{"compound": "iron(II) sulfide", "space_group": "P63mc", "method": "PW91", "remark": "doubtful: it includes the strain energy of another functional's geometry", "energy relative to the P63/mmc phase [meV per atom]": 1.98}
{"compound": "M'-yttrium tantalate", "space_group": "P2/c", "method": "DFT (PBEsol)", "calculated bandgap [eV]": 3.95, "experiment": "band gap = 5.1 eV (powder, absorption edge and luminescence excitation)"}
{"compound": "SiZr2NbO8", "space_group": "P-4m2", "method": "DFT (PBEsol)", "calculated density [g/cm³]": 5.705, "average nearest-neighbor distance [Å]": 1.975, "cell parameter a [Å]": 3.476, "c lattice constant [Å]": 10.39, "mean bond length between the Si site and its 4 nearest neighbours [Å]": 1.916}
{"compound": "EuClI", "space_group": "Pnma", "method": "PBE+U", "total magnetic moment per atom [μ_B/atom]": 2.33}